Simulation summary

We ran DFT (PBE) on the (100) surface of SnSiO4 [C2] (5.0 Å film) and found that its E<sub>surf</sub> is 1.21 J/m^2. When a neutral vacant Bi site (site 2 of 3) in BiSbTe<sub>2</sub> [P3m1, #156] (36-atom cell) is calculated with PBE+D3(BJ), the mean outward relaxation of the nearest neighbours around the defect is -0.034 Å and the maximum host-atom displacement is 0.229 Å. When CMgO<sub>3</sub> (110) [Pnma, #62] (9.4 Å film) is calculated with DFT (LDA) (remark: doubtful: it includes the strain energy of another functional's geometry), the E<sub>surf</sub> is 1.00 J/m^2. We ran DFT (r2SCAN) on NaCl-type SSr (110) (4.2 Å film) and found that its EA is 1.59 eV. We ran DFT (LDA) on a two-dimensional crystal of P<sub>2</sub>S<sub>6</sub>Sn [R3, #146] (2 layers) and found that its ionization potential is 6.37 eV. When C<sub>2</sub>FV<sub>3</sub> [P-4m2, #115] is calculated with DFT (LDA), the density of states within about 0.4 eV of the Fermi energy is 0.989 states/eV per atom, the spin polarization near E<sub>F</sub> is 7.14 % and the maximum atom-resolved spin moment is 0.466 μB. Measurements on Co (Fm-3m) find a mean surface energy of 1.95 J/m² (solid-vapour, near melting point). When fcc Co (110) (4.9 Å film) is calculated with CHGNet 0.3.0 (machine-learned potential), the E<sub>surf</sub> is 1.74 J/m^2. When CuNiS<sub>2</sub>Se<sub>2</sub> (110) [P2/m, #10] (8.7 Å film) is calculated with DFT (PBEsol), the E<sub>surf</sub> is 0.30 J/m^2. We ran DFT (LDA) on a neutral vacant As site in cubic AsGa (54-atom cell, As-rich) (remark: doubtful: it includes the strain energy of another functional's geometry) and found that its defect formation enthalpy ΔH<sub>f</sub> is 3.30 eV. When MgNa<sub>2</sub>Se<sub>2</sub> [Ibam, #72] is calculated with HSE06@PBE, the computed maximum gap around the Fermi energy is 3.047 eV and the computed energy of the lowest unoccupied state relative to the highest occupied state is 3.047 eV. When Ga2Al3Sb4As [R3m] is calculated with PBEsol+D3(BJ) (remark: doubtful: it includes the strain energy of another functional's geometry), the formation enthalpy is -0.08 eV/atom. We ran revPBE on Zn incorporated on the Al sublattice (4-fold site) in Al<sub>3</sub>AuLa [I4mm, #107] (1 in 15) (remark: doubtful: it includes the strain energy of another functional's geometry) and found that its substitutional energy is 0.34 eV. We ran DFT (r2SCAN) on P incorporated on the Se sublattice (site 1 of 3) in a sheet of PdS<sub>3</sub>Se<sub>3</sub>Ta<sub>2</sub> (1 in 9) and found that its work function is 5.65 eV. We ran DFT (r2SCAN) on a sheet of Zn3PbSi2Cl18 and found that its hole effective mass m<sub>h</sub>* harmonically averaged over directions is 2.451 m_0. When V substituting for Zr in ZrWC2 [R-3m] (1 in 7) is calculated with DFT (PBEsol), the unit-cell edge length a is 3.150 Å, the c is 15.49 Å, the average of the 6 shortest interatomic distances from the doping site is 2.219 Å and the relative variation of the volume per atom is -1.735 %. We ran DFT (PBEsol) on a two-dimensional crystal of S<sub>5</sub>TeW<sub>3</sub> and found that its formation enthalpy is -0.77 eV/atom. When BTa (Cmcm) is measured, the work function is 2.9 eV. When BTa (001) [Fm-3m, #225] (4.6 Å film) is calculated with DFT (PBEsol), the work function is 4.67 eV. When a neutral W-on-Se antisite in NbWS3Se [P3m1] (24-atom cell) is calculated with rev-vdW-DF2, the mean outward relaxation of the nearest neighbours around the defect is -0.268 Å and the maximum host-atom displacement is 0.321 Å. We ran DFT (r2SCAN) on Fe substituting for Ag in Ag [Fm-3m] (12.5% Fe) and found that its total spin magnetic moment of the cell is 3.222 μB and its maximum atom-resolved spin moment is 3.200 μB. We ran DFT (PBEsol) on Mn5Si3-type Si<sub>3</sub>Y<sub>5</sub> and found that its density of states within about 0.4 eV of the Fermi energy is 0.674 states/eV per atom. We ran HSE06@PBE on MgCd2ZnS4 [P3m1] and found that its computed energy band gap is 2.70 eV. We ran MACE-MPA-0 (machine-learned potential) on LiNbO3-type MgTiO3 [R3c] and found that its modulus of rigidity (Hill average) is 75.70 GPa, its Hill-averaged Young's modulus is 195.3 GPa, its elastic stiffness c11 is 296.7 GPa, its elastic stiffness c12 is 116.6 GPa, its elastic stiffness c13 is 83.86 GPa and its elastic stiffness c33 is 245.8 GPa. We ran DFT (PBE) on the (001) surface of orthorhombic NiGe [Pnma] (11.7 Å film) and found that its work function is 4.40 eV. We ran SevenNet-0 (machine-learned potential) on Ba4Zr3PbO12 [Im-3m] and found that its mean atomic volume is 15.6 A^3/atom. We ran WC on Mo<sub>3</sub>W<sub>2</sub> (100) [C2/m, #12] (19.4 Å film) and found that its density of states within about 0.2 eV of the Fermi energy is 0.676 states/eV per atom. We ran DFT (PBEsol) on the (110) surface of full-Heusler NbFe2Al [Fm-3m] (10.5 Å film) (remark: doubtful: it includes the strain energy of another functional's geometry) and found that its E<sub>surf</sub> is 2.92 J/m^2. We ran DFT (r2SCAN) on AuSe (010) [C2/m, #12] (5.6 Å film) and found that its work function is 4.92 eV. When Pb incorporated on the Al sublattice in AlAs<sub>2</sub>Ga<sub>3</sub>P<sub>2</sub> [P1, #1] (1 in 4) is calculated with MACE-MPA-0+D3(BJ) (machine-learned potential), the substitutional energy is 2.08 eV. We ran DFT (PBE) on KLaO<sub>6</sub>Ti<sub>2</sub> [Fm-3m, #225] and found that its v<sub>L</sub> (polycrystal) is 7.902 km/s, its transverse wave speed c<sub>T</sub> in a polycrystalline solid is 4.545 km/s and its Debye temperature from elastic constants is 653.7 K. We ran DFT (LDA) on Se incorporated on the N sublattice (next to 4 Ga) in Ga<sub>4</sub>InN<sub>5</sub> [I-4, #82] (1 in 15) (remark: doubtful: it includes the strain energy of another functional's geometry) and found that its substitutional energy is 2.68 eV. When a neutral vacant Si site in GeN<sub>4</sub>Si<sub>2</sub> [I-42d, #122] (28-atom cell, from the pure elements) is calculated with PET-OMat-S (machine-learned potential), the defect formation enthalpy ΔH<sub>f</sub> is 10.23 eV. In experiments on Pd (Fm-3m), a = 3.891 Å and the density is 12.02 g/cm³ (wrought metal). When Pd [Fm-3m] is calculated with DFT (r2SCAN), the unit-cell edge length a is 3.907 Å, the calculated density is 11.85 g/cc, the average nearest-neighbor distance is 2.763 Å and the minimum nearest-neighbour distance is 2.763 Å.